First-principles data

| Formula | Symmetry | System | Functional | Calculated energy gap [eV] | observed |
|---|---|---|---|---|---|
| CsIn6Sn intermetallic | R-3m, no. 166 | - | r2SCAN meta-GGA | 0.00 | - |
| BiTeF | P3m1, no. 156 | - | HSE06 hybrid DFT | 1.54 | - |
| HfS2 | Fd-3m | - | HSE06 hybrid DFT | 1.43 | HfS2 (1T octahedral layered, P-3m1): band gap = 1.96 eV |
| Na2Al2SeS3 | Fmm2, no. 42 | - | r2SCAN meta-GGA | 3.66 | - |
| SrHg3Bi intermetallic | P1, no. 1 | - | r2SCAN meta-GGA | 0.00 | - |
| magnesium gallium oxide Mg2Ga2O5 | P21, no. 4 | - | r2SCAN meta-GGA | 3.52 | - |
| K2SbAsSe4 | C2, no. 5 | start: r²SCAN | GW (G₀W₀@r2SCAN) | 2.30 | - |
| BeSi2CN2 | Cm, no. 8 | - | evGW0 | 3.72 | - |